NbTaGa₂O₈ (P2, No. 3) / GGA-PBEsol (remark: without LO-TO splitting) / highest Γ-point phonon frequency: 814 cm⁻¹
MgAl2O4 spinel (Fd-3m) / r2SCAN meta-GGA (remark: without LO-TO splitting) / highest Γ-point phonon frequency: 775 cm⁻¹ [expt.: highest zone-centre phonon = 768 cm⁻¹ (cubic spinel, single crystal, confocal Raman)]
antiperovskite Sr3SnO (Pm-3m) / BEEF-vdW (remark: without LO-TO splitting) / highest Γ-point phonon frequency: 240 cm⁻¹
GaInAg₂Se₄ (I4̄, No. 82) / GGA-PBEsol (remark: without LO-TO splitting) / highest Γ-point phonon frequency: 233 cm⁻¹
Zn₂SnGeBi₄ (I4̄, No. 82) / SevenNet-l3i5 (machine-learned potential) (remark: without LO-TO splitting) / highest Γ-point phonon frequency: 151 cm⁻¹
GaZn₂SrSi (I4mm, No. 107) / PET-OMat-S (machine-learned potential) (remark: without LO-TO splitting) / highest Γ-point phonon frequency: 293 cm⁻¹
HfTi3C4 (Cmmm) / GGA-PBEsol (remark: without LO-TO splitting) / highest Γ-point phonon frequency: 752 cm⁻¹
Nb₅TiN₆ (P6̄2m, No. 189) / GGA-PBEsol (remark: without LO-TO splitting) / highest Γ-point phonon frequency: 672 cm⁻¹
ordered Cd₀.₇₅Hg₀.₂₅Te (R3m, No. 160), under 1 GPa / PET-MAD-S 1.6 (machine-learned potential) (remark: without LO-TO splitting) / highest Γ-point phonon frequency: 161 cm⁻¹
PbSnMg₂PAs₃ (P1, No. 1) / HSE06 hybrid DFT (remark: without LO-TO splitting) / highest Γ-point phonon frequency: 339 cm⁻¹
CdNiRhSc (F4̄3m, No. 216) / r2SCAN meta-GGA (remark: without LO-TO splitting) / highest Γ-point phonon frequency: 225 cm⁻¹
RuNaF₆ (R3̄, No. 148), (0001) in-plane biaxial strain of +1%, no out-of-plane cell relaxation / GGA-PBEsol (remark: doubtful: it relaxed to a cell whose proportions differ from the given one's by over 8%; without LO-TO splitting) / highest Γ-point phonon frequency: 652 cm⁻¹
LiInO2 (I-42d) / r2SCAN meta-GGA (remark: without LO-TO splitting) / highest Γ-point phonon frequency: 613 cm⁻¹
VCrPt4 (Pmmm), -3% uniaxial strain along [010] / SevenNet-l3i5 (machine-learned potential) (remark: without LO-TO splitting) / highest Γ-point phonon frequency: 252 cm⁻¹
Pd₂Ta₃ (I4/mmm, No. 139), (001) in-plane biaxial strain of +2%, no out-of-plane cell relaxation / r2SCAN meta-GGA (remark: without LO-TO splitting) / highest Γ-point phonon frequency: 172 cm⁻¹
Zn₃Al (R3̄m, No. 166), (0001) in-plane biaxial strain of +1.5% / GGA-PBEsol (remark: without LO-TO splitting) / highest Γ-point phonon frequency: 269 cm⁻¹